Computed values

[DFT (PBEsol)] Ti3VSi3Ge [No. 6]: energy of formation = -0.52 eV per atom
[DFT (PBEsol)] CdZnSe2 [No. 166]: density = 6.885 g/cm³, mean distance to the nearest neighbour = 2.690 Å, lattice constant a = 3.842 Å, lattice constant c = 19.00 Å, mean distance from the Cd site to its 6 nearest neighbours = 2.802 Å
[hybrid DFT (HSE06)] Al4Se3S [No. 156], lattice parameters set to Ga4Se3S values: calculated smallest direct gap = 2.689 eV
[hybrid DFT (HSE06)] Ni8CN [Fm-3m]: largest spin moment on one atom = 0.963 μB
[PET-OMat-S (machine-learned potential)] Li4Cr3NiO8 [No. 166] (remark: not the ground state): elastic constant C44 = 33.38 GPa, Poisson's ratio (Hill average) = 0.296, longitudinal speed of sound in a polycrystal = 6.840 km/s, transverse speed of sound in a polycrystal = 3.682 km/s, elastic Debye temperature = 587.3 K
[SCAN] KBiSn2O6 [P4/mmm] (remark: doubtful): hole mass (harmonic mean over directions) = 1.644 m_e
[DFT (PBEsol)] ilmenite CdSnO3, +3% biaxial strain parallel to (10-10): lattice constant c = 15.44 Å, density = 6.870 g/cm³, mean distance to the nearest neighbour = 2.104 Å, shortest distance from O to its first shell of neighbours = 2.062 Å, longest distance from O to its first shell of neighbours = 2.285 Å, strain normal to the (10-10) plane = -2.602 % [measured: unstrained CdSnO3 (ilmenite, R-3): a = 5.454, c = 14.968 Å; unstrained CdSnO3 (perovskite type, Pnma): density = 7.615 g/cm³ (X-ray cell volume)]
[DFT (r2SCAN)] Zn2PH [No. 187], 6 GPa: volume = 14.9 Å³ per atom
[DFT-LDA] MgZnSe2 [No. 166]: calculated band gap = 0.39 eV
[DFT (PBE)] VSeTe, 2D sheet (remark: doubtful: the gap is so narrow that the bands may be crossed or inverted): calculated band gap = 0.12 eV
[DFT (PBEsol)] SrCaTi2O6 [No. 99] (remark: doubtful): hole mass (harmonic mean over directions) = 1.347 m_e
[DFT (PBEsol)] Ru2Co [No. 164], lattice parameters set to Ru2Pt values: net moment = 0.54 μB per atom
[DFT (PBEsol)] TaHf2NbGe4 [No. 47], +1.2% biaxial strain parallel to (001): volume = 17.5 Å³ per atom
[GW (G0W0@PBE)] InAlN2 [No. 156], +2.25% axial strain along [1-100] at fixed cross-section: calculated band gap = 1.70 eV [measured: Al0.5In0.5N (alloy, wurtzite, P63mc): optical gap = 2.56 eV (film, sputtered on sapphire, degenerate n-type 10^20-10^21 cm-3, Burstein-Moss shifted)]
[MACE-MPA-0 (machine-learned potential)] Si2GeO6 [C2]: energy of formation = -2.57 eV per atom
[AM05] HgZnSeTe [No. 160]: energy of formation = -0.29 eV per atom
[SevenNet-l3i5 (machine-learned potential)] ZrSi7C8 [No. 160]: shear modulus (Hill average) = 55.13 GPa, Young's modulus (Hill average) = 150.5 GPa, elastic constant C11 = 348.2 GPa, elastic constant C12 = 121.4 GPa, elastic constant C13 = 81.29 GPa, elastic constant C33 = 408.0 GPa
[HSE06@PBE] Cd2SeTe [No. 156]: calculated band gap = 0.81 eV
[PET-MAD-S 1.6 (machine-learned potential)] CdAg [No. 221]: energy of formation = -0.07 eV per atom [measured: formation enthalpy = -10.9 kJ/mol, or -0.0565 eV/atom (298 K)]
[r²SCAN+rVV10] YReOs2Si2 [Cmmm], at 6 GPa: density of states within about 0.2 eV of the Fermi level = 0.634 states/eV per atom
[PBE+D3(BJ)] AsSb3Se2Te4 [No. 6]: volume = 28.5 Å³ per atom
[DFT (PBEsol)] dhcp Al: density of states within about 0.2 eV of the Fermi level = 0.404 states/eV per atom, mean Fermi velocity = 13.04 10⁵ m/s, shear modulus (Hill average) = 30.76 GPa, Young's modulus (Hill average) = 82.00 GPa, elastic constant C11 = 127.8 GPa, elastic constant C12 = 60.01 GPa [measured: Al (Fm-3m): shear modulus = 26 GPa (bulk), Young's modulus = 70 GPa (thin rod)]
[PET-MAD-S 1.6 (machine-learned potential)] Hf4CN3 [No. 12], relaxed from C2/m polymorph 2: energy of formation = -1.76 eV per atom
[DFT (PBEsol)] GeSe, 2D sheet, uniaxially strained by +6% along a shortest lattice vector, transverse dimensions unchanged: mean distance to the nearest neighbour = 2.483 Å, height between the outermost atoms = 2.590 Å, shortest distance from Se to its first shell of neighbours = 2.483 Å, longest distance from Se to its first shell of neighbours = 2.722 Å
[DFT (r2SCAN)] hexagonal ZnS: lowest optical phonon at the zone centre (negative if imaginary) = 73.30 cm⁻¹
[DFT (PBEsol)] TiMo3N4 [P2/m]: volume = 9.7 Å³ per atom
[SevenNet-0+D3(BJ) (machine-learned potential)] Al5InAs3P3 [No. 1], +3.6% axial strain along [100] at fixed cross-section: energy relative to the unstrained cell = 11.57 meV/atom, uniaxial stress, positive in tension = 4.533 GPa
[PET-MAD-S 1.6 (machine-learned potential)] AgNaCl2 [No. 166]: elastic constant C44 = 13.35 GPa, Poisson's ratio (Hill average) = 0.356, longitudinal speed of sound in a polycrystal = 3.664 km/s, transverse speed of sound in a polycrystal = 1.730 km/s, elastic Debye temperature = 207.2 K
[r²SCAN+SOC] Ga3AlN4 [P3m1]: calculated smallest direct gap = 2.799 eV [measured: Ga3AlN4 (alloy, P63mc): band gap = 3.95 eV (film, 106 nm, 300 K, spectroscopic ellipsometry)]
[DFT (PBE)] M'-YTaO4, -0.8% biaxial strain parallel to (001): lowest optical phonon at the zone centre (negative if imaginary) = 110.5 cm⁻¹, mean electronic relative permittivity = 4.628, long-wavelength refractive index (mean over directions) = 2.151
[rev-vdW-DF2] SnGe3SSe3 [No. 6], uniaxial [001] strain of +1.5%: lattice constant a = 4.399 Å, lattice constant b = 3.906 Å, lattice constant c = 11.17 Å, density = 5.238 g/cm³, mean distance to the nearest neighbour = 2.565 Å, shortest distance from Se to its first shell of neighbours = 2.578 Å
[HSE06@PBE] W3Se5S, sheet, +0.5% biaxial strain in its plane: calculated smallest direct gap = 2.203 eV